DFT results

compound & symmetry & system & functional & remark & result & experiment \\
\hline
Hg2Se4TeZn3 & Imm2 & (010) face, d_slab = 8.4 Å & HSE06 & - & calculated E_gap 1.28 eV & - \\
GeSi2Ti5 & Fmmm & - & r²SCAN+SOC & - & near-Fermi-level density of states (DOS, window half-width ≈ 0.4 eV) 0.971 states/eV per atom & - \\
GaMgPd & P-6m2 & neutral Ga(Pd) center, 36 atoms per supercell, pure elements as reference & PBEsol & doubtful & formation enthalpy 1.25 eV & - \\
Cu2MgSSiTe3 & Cm & - & r2SCAN & - & cell volume per atom 25.2 A^3/atom & - \\
AsCaNi2Si & I4mm & - & r2SCAN & - & length of lattice vector a 3.992 Å; unit-cell parameter c 9.777 Å & - \\
OSb2Sr4 & I4mm & (100) face, d_slab = 4.9 Å & PBEsol & - & electron affinity (EA) 1.73 eV & - \\
MgNbPd6 & P4/mmm & - & r2SCAN & - & near-Fermi-level density of states (DOS, window half-width ≈ 0.4 eV) 0.488 states/eV per atom & - \\
In4Ga3P6As & Imm2 & Sn substituting for P (site 6 of 6), 1 in 12 & PBEsol & - & substitutional energy 1.52 eV & - \\
CaCuSb & P63/mmc & neutral V(Sb) center, 24 atoms per supercell, pure elements as reference & PBEsol & - & formation enthalpy 3.41 eV & - \\
AuC2Cs & P4/mmm & - & PBEsol & - & cell volume per atom 28.9 A^3/atom & - \\
NiCuAl & Cmcm & (010) surface, 17.6 Å film & SevenNet-l3i5 (machine-learned potential) & - & surface energy σ 1.80 J/m² & - \\
GaTi2Zn & P4/mmm & neutral V(Zn) center, 32 atoms per supercell, pure elements as reference & r2SCAN & - & formation enthalpy 2.04 eV & - \\
Zn7SeTe6 & R3m & Sb substituting for Te (site 4 of 6), 1 in 18 & PBEsol & doubtful & calculated largest energy gap near the Fermi level 0.360 eV & - \\
Ba6CuNi & P-31c & - & PBEsol & - & near-Fermi-level density of states (DOS, window half-width ≈ 0.4 eV) 0.952 states/eV per atom & - \\
AsIrTe & Pmn21 & neutral V(Ir) center, 24 atoms per supercell, pure elements as reference & vdW-DF-cx & doubtful: it includes the strain energy of another functional's geometry & formation enthalpy 2.79 eV & - \\
AsIn3P2 & Pm & neutral In(i) center, 24 atoms per supercell, pure elements as reference & r2SCAN & doubtful & formation enthalpy 3.71 eV & - \\
MoSSe & - & P(S) center in a sheet, site fraction 1/12 & r2SCAN & doubtful & VBM depth below vacuum 6.05 eV & - \\
GeSe (germanium selenide) & R-3m & two-dimensional (2D) nanosheet, 1-layer-thick film & r²SCAN+rVV10 & doubtful & electron affinity (EA) 3.36 eV & GeSe (Pnma): electron affinity = 4.27 eV (ionisation energy less the band gap) \\
Ga2Al2NP3 & R3m & (11-20) surface, 5.5 Å film & HISS & - & calculated direct band gap 1.721 eV & - \\
Al2GaZr & I4/mmm & Sn(Ga) center, site fraction 1/9 & HSEsol & - & near-Fermi-level density of states (DOS, window half-width ≈ 0.4 eV) 0.241 states/eV per atom & - \\
Al3Mn4Ta & P4/mmm & Ti(Ta) center, site fraction 1/4 & PBEsol & - & near-Fermi-level density of states (DOS, window half-width ≈ 0.4 eV) 0.855 states/eV per atom; spin polarization P close to the Fermi level -67.17 %; M_tot per cell 23.16 Bohr magnetons; highest spin moment of any atom 1.949 Bohr magnetons & - \\
AsGa3P2 & C222 & neutral V(P) center (site 2 of 3), 24 atoms per supercell & HSE06 & - & calculated largest energy gap near the Fermi level 0.319 eV; calculated highest occupied to lowest unoccupied eigenvalue gap 0.000 eV & - \\
HfCoSi & P4/nmm & (100) surface, 7.4 Å film & BEEF-vdW & - & near-Fermi-level density of states (DOS, window half-width ≈ 0.2 eV) 0.734 states/eV per atom & - \\
Cu4HfIr & F-43m & Ta(Hf) center, site fraction 1/4 & r2SCAN & - & substitutional energy 0.70 eV & - \\
Ga4InN2P2Sb & Imm2 & - & WC & doubtful: it includes the strain energy of another functional's geometry & formation energy -0.19 eV atom⁻¹ & - \\
L21 Fe2MnSi & - & Be(Fe) center, Be doping level: 6.25% & PBEsol & - & near-Fermi-level density of states (DOS, window half-width ≈ 0.4 eV) 0.775 states/eV per atom; M_tot per cell 24 Bohr magnetons; highest spin moment of any atom 2.437 Bohr magnetons & - \\
MgPd3Sc2 & P4/mmm & - & PBEsol & - & near-Fermi-level density of states (DOS, window half-width ≈ 0.4 eV) 0.558 states/eV per atom & - \\
GaAl7As4Sb4 & R3m & S substituting for Sb (site 2 of 4), 1 in 12 & r2SCAN & - & substitutional energy 0.06 eV & - \\
BaCl2O6 & Fdd2 & (010) face, d_slab = 13.3 Å & HSE06 & - & surface energy σ 0.17 J/m² & - \\
GeIn8O4Si3 & C2 & - & PBEsol & doubtful: the average over energy may be far from the value at the Fermi level itself, and can even change the other way & near-Fermi-level density of states (DOS, window half-width ≈ 0.4 eV) 0.141 states/eV per atom & - \\
CaScNi2Al4 & Amm2 & (010) surface, 4.0 Å film & HSE06 & - & calculated E_gap 0.00 eV & - \\
Pd3Te2 & R32 & neutral Pd vacancy, 35-atom cell & r2SCAN & - & near-Fermi-level density of states (DOS, window half-width ≈ 0.4 eV) 0.399 states/eV per atom & - \\